DFT results

compound, space group, system, functional, remark, result, measured
ordered Hf0.5Zr0.5SiO4, #119, "neutral silicon vacancy (site 1 of 2), 36-atom simulation cell", PBE, -, calculated maximum gap around the Fermi energy 3.754 eV; calculated energy of the lowest unoccupied state relative to the highest occupied state 0.000 eV, -
CdZnS2, P-4m2, "Al substituting for Cd, 1 in 8", r²SCAN, -, calculated maximum gap around the Fermi energy 1.972 eV; calculated energy of the lowest unoccupied state relative to the highest occupied state 0.000 eV, -
beta-Si3N4, P63/m, "neutral N vacancy (site 2 of 2), 28-atom cell", PBE, -, calculated maximum gap around the Fermi energy 1.127 eV; calculated energy of the lowest unoccupied state relative to the highest occupied state 0.000 eV, undoped Si3N4 (amorphous): band gap 5.0 eV (approximate value)
gallium aluminum oxide (GaAlO3), #8, "substitutional titanium impurity at the gallium site (4-fold site), 1/6 substitution", HSE06+D3(BJ)-ATM, -, calculated maximum gap around the Fermi energy 3.092 eV; calculated energy of the lowest unoccupied state relative to the highest occupied state 2.058 eV; M_tot per cell 1 μB; maximum spin magnetic moment on a single atom 0.630 μB, "GaAlO3 (alloy, R-3c): band gap 6.45 eV (film, XPS energy-loss onset)"
zinc-blende indium arsenide, -, "substitutional iron impurity at the indium site, 1/16 substitution", PBEsol0, -, calculated maximum gap around the Fermi energy 0.997 eV; calculated energy of the lowest unoccupied state relative to the highest occupied state 0.997 eV; maximum spin magnetic moment on a single atom 3.632 μB, undoped InAs (F-43m): band gap 0.35 eV (bulk)
tetragonal bismuth oxide bromide, -, "neutral bismuth vacancy, 24-atom simulation cell", LDA, -, calculated maximum gap around the Fermi energy 2.147 eV; calculated energy of the lowest unoccupied state relative to the highest occupied state 0.000 eV, undoped BiOBr (P4/nmm): band gap 2.8 eV
Si2N2O, Cmc21, -, HSE06@PBE, -, calculated maximum gap around the Fermi energy 6.398 eV; calculated energy of the lowest unoccupied state relative to the highest occupied state 6.398 eV, -
Bi1 Sb3 Se1 Te5, #8, "neutral selenium-on-tellurium antisite (site 4 of 5), 30-atom simulation cell", HSE06@PBE, -, calculated maximum gap around the Fermi energy 0.646 eV; calculated energy of the lowest unoccupied state relative to the highest occupied state 0.646 eV, -
ordered Mg0.125Zn0.875O, #156, "substitutional phosphorus impurity at the oxygen site (site 7 of 8), 1/24 substitution", PBE0, -, calculated maximum gap around the Fermi energy 1.007 eV; calculated energy of the lowest unoccupied state relative to the highest occupied state 0.000 eV; M_tot per cell 1 μB; maximum spin magnetic moment on a single atom 0.292 μB, -
ordered Sn0.5Si0.5O2, #20, "substitutional bismuth impurity at the tin site, 1/4 substitution", HSE06, -, calculated maximum gap around the Fermi energy 2.076 eV; calculated energy of the lowest unoccupied state relative to the highest occupied state 1.766 eV; M_tot per cell 1 μB; maximum spin magnetic moment on a single atom 0.285 μB, -
manganese aluminate spinel, #227, "substitutional bismuth impurity at the manganese site, 1/8 substitution", HSEsol, -, calculated maximum gap around the Fermi energy 3.751 eV; calculated energy of the lowest unoccupied state relative to the highest occupied state 0.642 eV; M_tot per cell 4 μB; maximum spin magnetic moment on a single atom 4.483 μB, -
GeLuScTiO6, R3, "Hf substituting for Lu, 1 in 4", r²SCAN, -, calculated maximum gap around the Fermi energy 1.794 eV; calculated energy of the lowest unoccupied state relative to the highest occupied state 0.000 eV, -
Al3 As2 P1, #156, "neutral phosphorus vacancy, +1.2% equibiaxial strain in (0001) ∥ cubic {111}, supercell size: 24 atoms", HSEsol, doubtful, calculated maximum gap around the Fermi energy 0.586 eV; M_tot per cell 0.500 μB; maximum spin magnetic moment on a single atom 0.035 μB, -
ordered Ge0.2Si0.8, #166, -, r2SCANh, -, calculated maximum gap around the Fermi energy 1.207 eV; calculated energy of the lowest unoccupied state relative to the highest occupied state 1.207 eV, "Ge0.2Si0.8 (alloy, amorphous): optical gap 1.62 eV (film, hydrogenated (a-Si1-xGex:H), glow discharge)"
indium gallium aluminum arsenide (InGaAl4As6), #3, "substitutional antimony impurity at the arsenic site (next to 4 Al), 1/12 substitution", rSCAN, -, calculated maximum gap around the Fermi energy 1.468 eV; calculated energy of the lowest unoccupied state relative to the highest occupied state 1.468 eV, -
aluminum gallium magnesium oxide (AlGaMgO4), #160, -, HSE06@PBE, -, calculated maximum gap around the Fermi energy 4.365 eV; calculated energy of the lowest unoccupied state relative to the highest occupied state 4.365 eV, -
K1 Sb1 Se2, #13, "substitutional bismuth impurity at the selenium site (site 2 of 2), 1/16 substitution", PBE, -, calculated maximum gap around the Fermi energy 0.501 eV; calculated energy of the lowest unoccupied state relative to the highest occupied state 0.321 eV, -
Pb6 S5 Se1, #12, "substitutional bismuth impurity at the lead site (site 1 of 2), 5.56% Bi substitution", LDA, -, calculated maximum gap around the Fermi energy 0.297 eV; calculated energy of the lowest unoccupied state relative to the highest occupied state 0.000 eV, -
ordered Ge0.875Si0.125, #38, -, HSE06, -, calculated maximum gap around the Fermi energy 0.809 eV; calculated energy of the lowest unoccupied state relative to the highest occupied state 0.809 eV, -
magnesium zinc oxide (MgZn2O3), #156, "substitutional lithium impurity at the magnesium site (site 1 of 2), 1/6 substitution", r²SCAN, -, calculated maximum gap around the Fermi energy 1.901 eV; calculated energy of the lowest unoccupied state relative to the highest occupied state 0.000 eV, "MgZn2O3 (alloy, P63mc): band gap 3.99 eV (film, optical transmission)"
Ta2O5, Cmmm, "neutral O interstitial, 28-atom cell", HSE06@PBE, -, calculated maximum gap around the Fermi energy 4.013 eV; calculated energy of the lowest unoccupied state relative to the highest occupied state 4.013 eV, undoped Ta2O5 (phase not stated): band gap 3.9 eV
ordered Ga0.125Al0.875N, #8, -, HSE06, -, calculated maximum gap around the Fermi energy 5.401 eV; calculated energy of the lowest unoccupied state relative to the highest occupied state 5.401 eV, -
lithium niobium tungsten oxide (LiNbWO6), #146, "substitutional sodium impurity at the lithium site, 1/4 substitution", HSE06@PBE, -, calculated maximum gap around the Fermi energy 4.361 eV; calculated energy of the lowest unoccupied state relative to the highest occupied state 4.361 eV, -
potassium copper arsenide (K2CuAs), #63, "neutral arsenic-on-copper antisite, 32-atom simulation cell", PBE, -, calculated maximum gap around the Fermi energy 0.506 eV; calculated energy of the lowest unoccupied state relative to the highest occupied state 0.506 eV, -
Cd2Zn2S3Se, P3m1, "Br substituting for S (site 2 of 3), 1 in 12", PBE, -, calculated maximum gap around the Fermi energy 0.562 eV; calculated energy of the lowest unoccupied state relative to the highest occupied state 0.000 eV, -
ordered WSSe0.5Te0.5, #156, -, r2SCAN+rVV10, -, calculated maximum gap around the Fermi energy 0.639 eV; calculated energy of the lowest unoccupied state relative to the highest occupied state 0.639 eV, -